formula & symmetry & system & theory & remark & result & experiment \\
\hline
Se$_{3}$W & Pm$\bar{3}$m, No. 221 & - & DFT-LDA & doubtful: it includes the strain energy of another functional's geometry & formation enthalpy 0.26 eV/atom & - \\
ordered Si$_{0.5}$Ge$_{0.5}$O$_{2}$ & Cmmm, No. 65 & - & DFT-LDA & - & atomic volume 8.4 Å^3/atom & - \\
BaPbSeTe & R3m, No. 160 & [0001] axis strained uniaxially by +1% & r2SCAN meta-GGA & - & calculated VBM–CBM gap 2.01 eV & - \\
PdPt$_{3}$Si$_{4}$Ti$_{4}$ & P$\bar{4}$3m, No. 215 & - & GLLB-SC & - & harmonic mean of the directional hole effective masses 0.765 m_e & - \\
hcp Ru & P63/mmc & +2% biaxial strain in the (0001) plane & DFT-LDA & - & atomic volume 13.5 Å^3/atom & unstrained Ru (P63/mmc): volume = 13.57 Å³/atom (diffraction) \\
PdNi7 & P2/m & - & MEAM (force field) & without LO-TO splitting & highest Γ-point phonon frequency 312 1/cm & - \\
alpha-Al$_{2}$S$_{3}$ & P6$_{1}$, No. 169 & +2% biaxial (0001) strain at constant perpendicular cell length & DFT (PBE) & without LO-TO splitting & highest Γ-point phonon frequency 477 1/cm & - \\
KCuTiN2 & P-4m2 & +0.5% biaxial strain in the (001) plane & DFT (PBEsol) & - & min. optical phonon freq. at Γ (imag. as negative) 90.24 1/cm & - \\
Ge$_{2}$HfO$_{6}$Ti & Fm$\bar{3}$m, No. 225 & - & DFT (PBE) & - & calculated smallest direct gap 1.768 eV & - \\
LiNbO$_{3}$ & C2/c, No. 15 & - & DFT (PBEsol) & - & calculated smallest direct gap 3.687 eV & LiNbO3 (R3c): smallest direct gap = 4.3 eV (single crystal, 298 K, direct transition) \\
NbTe$_{4}$ & P4/mcc, No. 124 & - & LAK & - & calculated VBM–CBM gap 0.00 eV & band gap = 0 eV (metallic, no gap) \\
GaN$_{6}$Sc$_{5}$ & P2/m, No. 10 & - & DFT (PBEsol) & doubtful: the gap is so narrow that the bands may be inverted & harmonic mean of the directional hole effective masses 0.357 m_e & - \\
InN$_{3}$ScY & I4mm, No. 107 & (110)-plane biaxial strain: +4.5% & DFT (PBE) & - & total energy per atom referenced to zero strain 37.94 meV/atom; ⟨σ$_{∥}$⟩ (tension positive) 8.881 GPa & - \\
Al$_{2}$InN$_{6}$Sc$_{3}$ & C2/m, No. 12 & (001)-plane biaxial strain: -1.5% & SevenNet-0 (machine-learned potential) & - & total energy per atom referenced to zero strain 6.466 meV/atom; ⟨σ$_{∥}$⟩ (tension positive) -6.511 GPa & - \\
wurtzite AlAs & P6$_{3}$mc, No. 186 & - & CHGNet 0.3.0 (machine-learned potential) & - & relative energy vs. the sphalerite-type polymorph 4.12 meV/atom & - \\
Li$_{2}$O & Pn$\bar{3}$m, No. 224 & - & DFT (PBE) & - & ρ 1.371 g/cm³; mean nearest-neighbour (NN) spacing 1.805 Å; a 4.167 Å; mean Li-site bond distance (CN = 2) 1.805 Å & Li2O (Fm-3m): density = 2010 kg/m³ (298 K, theoretical density) \\
Ba$_{2}$HfO$_{6}$Zr & P4/mmm, No. 123 & - & DFT (PBEsol) & doubtful & harmonic mean of the directional hole effective masses 1.210 m_e & - \\
CdHgS$_{4}$Sn$_{2}$ & P3m1, No. 156 & - & DFT (PBEsol) & - & ρ 5.494 g/cm³; mean nearest-neighbour (NN) spacing 2.666 Å; a 4.616 Å; c-axis length 11.12 Å; mean Sn-site bond distance (CN = 4) 2.696 Å & - \\
NbWMo2S5Se3 & - & sheet & DFT (PBE) & doubtful & E$_{vac}$ − E$_{F}$ 5.58 eV & - \\
AlSe & - & sheet, +1.5% uniaxial strain along a shortest lattice vector & r2SCAN meta-GGA & - & a 3.820 Å; b-axis length 9.968 Å; mean nearest-neighbour (NN) spacing 2.461 Å; z$_{max}$ − z$_{min}$ of the atomic positions 3.154 Å; shortest Se–neighbor distance in the first coordination shell 2.461 Å; longest Se–neighbour distance in the first coordination sphere 2.476 Å & - \\
HfN & P6$_{3}$/mmc, No. 194 & -3% biaxial (0001) strain at constant perpendicular cell length & PET-MAD-S 1.6 (machine-learned potential) & - & min. optical phonon freq. at Γ (imag. as negative) 148.1 1/cm & - \\
Ge2Si3C5 & P3m1 & +3% biaxial strain in the (0001) plane & GW (G₀W₀@PBE) & - & calculated smallest direct gap 3.996 eV & - \\
O$_{5}$SbTa & I4mm, No. 107 & external pressure of 20 GPa & DFT (PBE) & doubtful & harmonic mean of the directional hole effective masses 1.486 m_e & - \\
ordered Ge$_{0.875}$Si$_{0.125}$ & Amm2, No. 38 & applied [001]–[100] shear of +2.25% & GFN1-xTB (tight binding) & doubtful: so small a gap may close between the k-points & calculated VBM–CBM gap 0.06 eV & - \\
LuO$_{3}$Y & P3m1, No. 156 & - & DFT (PBEsol) & - & atomic volume 12.7 Å^3/atom & - \\
Br$_{2}$CuLi & P4/mmm, No. 123 & using the LiCuCl$_{2}$ cell parameters & DFT (PBEsol) & - & calculated VBM–CBM gap 0.00 eV & - \\
FeIrNiPt & P2/m, No. 10 & using the FeCoPtNi cell parameters & DFT (PBE) & - & density of states within about 0.2 eV of the Fermi energy 1.080 states/eV per atom; Fermi velocity averaged over the Fermi surface 3.520 10⁵ m/s; spin polarisation near the Fermi level -22.12 %; largest single-site spin moment (m$_{max}$) 2.600 μB & - \\
Hf$_{2}$SSe$_{2}$Te & - & sheet, in-plane strain: -1.6%, biaxial & DFT (PBEsol) & - & density of states within about 0.2 eV of the Fermi energy 0.154 states/eV per atom; total energy per atom referenced to zero strain 5.011 meV/atom; mean in-plane 2D stress (positive = tensile) -1.222 N/m & - \\
O$_{5}$PbW & Pm, No. 6 & - & DFT (PBEsol) & - & ρ 8.050 g/cm³; mean nearest-neighbour (NN) spacing 1.932 Å; a 3.787 Å; b-axis length 3.800 Å; c-axis length 6.758 Å; interaxial angle β in the conventional cell 92.41 ° & - \\
Bi$_{2}$FeO$_{6}$Sc & R3, No. 146 & - & PET-OMat-S (machine-learned potential) & - & min. optical phonon freq. at Γ (imag. as negative) 82.06 1/cm & - \\
spinel CdGa$_{2}$O$_{4}$ & - & (001)-plane biaxial strain: +0.5% & DFT (PBEsol) & - & static ε$_{r}$ 11.7 & - \\
Mo$_{3}$S$_{6}$Se$_{2}$W & P3m1, No. 156 & (0001)-plane biaxial strain: +3% & DFT-LDA & doubtful: the gap is so narrow that the bands may be crossed or inverted & calculated smallest direct gap 0.774 eV & - \\